First-principles data

Zr2Ti3Ir [R-3m], tantalum atom occupying a zirconium lattice site, 1 of 8 replaced | r2SCAN+D3(BJ) | substitution energy E_sub: 0.3 eV
MgTaRu2 [Fm-3m], (110)-oriented surface, slab thickness = 6.6 Å | PBEsol | γ_surf: 2.5 J m-2
RbLi2BiCl6 [R-3] | PBEsol | directional harmonic mean hole mass ⟨1/mh*⟩⁻¹: 3.130 m0 | Hill shear modulus: 7.56 GPa | Hill Young's modulus EH: 19.41 GPa | elastic tensor component C11: 31.52 GPa | elastic tensor component C12: 10.49 GPa
La8CuSn2 [P-1], (010) surface, 19.3 Å film | HSE06 | DOS within ~0.2 eV of EF: 0.730 states/eV per atom
Na2ZnCl2Br2 [Cmmm] | PBEsol | average volume per atom: 25 Å3/atom
ordered Sr2Sb0.5As0.5 [P4/mmm] | WC | DOS within ~0.4 eV of EF: 0.966 states/eV per atom
TiPd5Cu2 [I4/mmm], (100)-oriented surface, slab thickness = 3.9 Å | r²SCAN | vacuum work function: 4.8 eV
Mo4BSi [P4/mcc] | PBEsol | formation enthalpy: -0.3 eV/atom
CuAl2-type iron digermanide, (100)-oriented surface, slab thickness = 11.6 Å | HSE06 | calculated band gap: 0.0 eV [lab value: bulk FeGe2 (I4/mcm): band gap = 0 eV (metallic, no gap)]
Mg2RhNiSb2 [Ibam], (010)-oriented surface, slab thickness = 12.4 Å | HSE06 | vacuum work function: 4.0 eV
Hg2ZnTe3 [I-4m2], (100)-oriented surface, slab thickness = 9.0 Å | r2SCAN+D3(BJ) | E_vac − E_CBM: 4.0 eV
Cs3ClBr2 [P-3m1] | HISS | calculated band gap: 6.1 eV
LaYSbBi [R3m] | HSE06 | bulk modulus: 57 GPa
TiGa [P-1] | r²SCAN | DOS within ~0.4 eV of EF: 0.723 states/eV per atom
molybdenum phosphide (MoP), slab model of the (110) surface, roughly 8 Å in thickness, outermost P sites occupied by As | TM | DOS within ~0.2 eV of EF: 0.811 states/eV per atom
V5B2Ge [I4/mcm], neutral boron self-interstitial, 32-site supercell | r²SCAN | maximum atomic displacement in the host lattice: 0.287 Å
ordered MgS0.5Se0.5 [Pmmn], (010)-oriented surface, slab thickness = 10.6 Å | SCAN (remark: doubtful: it includes the strain energy of another functional's geometry) | γ_surf: 0.4 J m-2
clinopyroxene NaFeGe2O6, (110)-oriented surface, slab thickness = 13.1 Å | r2SCAN+rVV10 (remark: not the ground state) | ionization potential (IP): 6.9 eV
AuInTe4 [P-1] | HSE12s (remark: doubtful) | average volume per atom: 31 Å3/atom
YTl2BiS4 [P2/m] | HSE06 | calculated maximum bandgap in the neighbourhood of the Fermi energy: 1.374 eV | calculated HOMO-LUMO gap: 1.374 eV
In5Ga3Se5S3 [P3m1] | HSE06+D3(BJ) | calculated maximum bandgap in the neighbourhood of the Fermi energy: 1.365 eV | calculated HOMO-LUMO gap: 1.365 eV
GeAs2Te4 [R-3m], chlorine atom occupying a germanium lattice site, 1 of 4 replaced | r2SCAN+SOC | calculated HOMO-LUMO gap: 0.000 eV
Y3O4Cl [Cmcm], neutral chlorine monovacancy, 32-site supercell | PBEsol | cell spin magnetic moment: 1 μ_B | maximum local spin moment: 0.017 μ_B
Ti3CAsN [P-3m1], neutral nitrogen-on-arsenic antisite, 48-site supercell | HSE06 | DOS within ~0.4 eV of EF: 0.286 states/eV per atom
In6GaAs2Sb5 [R3m], aluminum atom occupying an indium lattice site (site 4 of 6), 16.7% Al doping | HSE06 | calculated HOMO-LUMO gap: 0.000 eV
Sc6Zr3S2O [C2/m] | r²SCAN | O–neighbour distance averaged over the 6 closest atoms: 2.270 Å | S–neighbour distance averaged over the 6 closest atoms: 2.504 Å
Li2YO6I [R-3] | PBEsol | calculated band gap: 2.9 eV
Sc3GeN [P4/mbm], (101)-oriented surface, slab thickness = 3.5 Å | r²SCAN | γ_surf: 1.5 J m-2
IrCo2Ni [P4/mmm] | PET-OMat-S (machine-learned potential) | elastic tensor component C44: 142.4 GPa | Poisson's ratio (Voigt–Reuss–Hill average): 0.246
Rh3GeBi2 [Cmc21] | r²SCAN | average volume per atom: 19 Å3/atom
calcium metavanadate (CaV2O6) [C2/m], chromium atom occupying a vanadium lattice site, 25% Cr doping | TASK | cell spin magnetic moment: 1 μ_B | maximum local spin moment: 1.153 μ_B
Mn4FeNi15 [P4/mmm], aluminum atom occupying a nickel lattice site (site 1 of 6), 3.33% Al doping | r²SCAN | DOS within ~0.4 eV of EF: 0.561 states/eV per atom | spin polarisation of the electronic states near the Fermi level: -32.66 % | cell spin magnetic moment: 54.24 μ_B | maximum local spin moment: 3.655 μ_B